Hf$_2$V$_2$C$_3$ (R3m, no. 160) by MACE-MPA-0 (machine-learned potential) -> G$_{VRH}$ 98.81 GPa, Young's modulus (Voigt–Reuss–Hill average) 257.6 GPa, elastic modulus C$_{11}$ 411.3 GPa, elastic modulus C$_{12}$ 136.8 GPa, elastic modulus C$_{13}$ 151.2 GPa, elastic modulus C$_{33}$ 288.8 GPa
Ir$_2$FeCr (Pmmm, no. 47), +3% (001) biaxial strain by HISS (remark: doubtful: the run may have ended in a false, metastable or unconverged electronic or spin state) -> maximum spin magnetic moment on a single atom 3.606 Bohr magnetons
FeAsP (P2/m, no. 10) by mBJ -> CBM effective mass 1.23 m_e
Co$_3$NbGe$_2$ (P4/mmm, no. 123) by MS2 -> net magnetization 0.36 μB/atom
C$_7$H$_5$As (Pc, no. 7) by r2SCAN+D3(BJ) -> G$_{VRH}$ 3.17 GPa, Young's modulus (Voigt–Reuss–Hill average) 8.34 GPa, Poisson's ratio (Voigt–Reuss–Hill average) 0.315
MnV$_3$O$_8$ (Cm, no. 8) by PBEsol -> net magnetization 0.50 μB/atom
Ni$_3$Co$_3$W$_2$ (R32, no. 155) by EAM (force field) -> elastic modulus C$_{11}$ 232.4 GPa, elastic modulus C$_{12}$ 182.1 GPa, elastic modulus C$_{13}$ 133.2 GPa, elastic modulus C$_{33}$ 252.8 GPa, elastic modulus C$_{44}$ 41.28 GPa
Nb$_3$TiSi$_2$Sn$_2$ (P$\bar{6}$m2, no. 187) by OFR2 -> calculated energy gap 0.00 eV
ScSbS2 (C2/c) by HSE06 -> calculated energy gap 0.00 eV
TaRu4Au (F-43m), on the lattice of TaFe4Au by PBEsol+DMFT -> largest long-lived d-shell local moment in the paramagnetic state 0.131 Bohr magnetons, instantaneous d-shell moment (maximum over sites) 1.515 Bohr magnetons, mass enhancement m*/m 1.173
In$_3$Ru (P4$_2$/mnm, no. 136), +0.75% (110) biaxial strain by HSE06 -> a 7.017 Å, cell length c 7.320 Å, mass per unit volume 8.211 g/cm3, mean NN distance 2.672 Å, shortest In nearest-neighbour distance 2.640 Å, longest In–neighbour distance in the first coordination sphere 2.786 Å; vs expt.: unstrained In3Ru (P42/mnm): a = 7.003, c = 7.247 Å (diffraction)
VTe (Cmcm), +1.2% uniaxial strain along [100] by PBEsol -> longest V–neighbour distance in the first coordination sphere 2.787 Å, ⟨ε$_⊥$⟩ -0.463 %
InRh$_2$Mn (P4/mmm, no. 123) by r2SCAN -> min. optical phonon freq. at Γ (imag. as negative) 138.6 cm^-1
R-Nb$_2$O$_5$, +2.4% axial strain in the [001] direction by HSE06 -> longest Nb–neighbour distance in the first coordination sphere 2.314 Å, ⟨ε$_⊥$⟩ -0.366 %
MnFe2Pt2Pd5 (P4mm) by optB88-vdW -> net magnetization 1.17 μB/atom
Zn$_4$MgSe$_2$Te$_3$ (R3m, no. 160), +2% axial strain in the [11$\bar{2}$0] direction by r2SCAN -> directional harmonic mean hole mass ⟨1/m$_h$*⟩⁻¹ 0.301 m_e, energy relative to the unstrained structure 2.017 meV/atom, uniaxial normal stress (compression negative) 1.218 GPa
Ru4Cu (I4/m) by PBEsol -> electronic density of states near the Fermi level (within about 0.2 eV) 1.254 states/eV per atom
Pb2SnTiO6 (P4/mmm) by G0W0+BSE -> median optical transition energy 6.434 eV
In$_4$AgNi$_3$ (P4/mmm, no. 123), ordered P4/mmm structure with 33% unlike-atom pairs by AM05 -> electronic density of states near the Fermi level (within about 0.4 eV) 0.432 states/eV per atom, total energy with respect to the Im$\bar{3}$m-ordered phase -31.97 meV/atom
NbZrGe (P4/nmm, no. 129) by PBEsol -> heat of formation -0.75 eV per atom
B$_4$PBiSb$_2$ (Pmm2, no. 25) by r2SCAN -> heat of formation 0.36 eV per atom
Ni$_3$Pt$_2$Fe$_3$ (R3m, no. 160) by PBEsol -> a 2.611 Å, cell length c 49.68 Å, mass per unit volume 12.46 g/cm3, mean NN distance 2.494 Å
VSc$_2$PO$_8$ (I$\bar{4}$m2, no. 119), P = 3 GPa by r2SCAN -> average volume per atom 11.0 Å3/atom
Mo3S4Te2 (P-3m1) by rev-vdW-DF2 -> heat of formation -0.53 eV per atom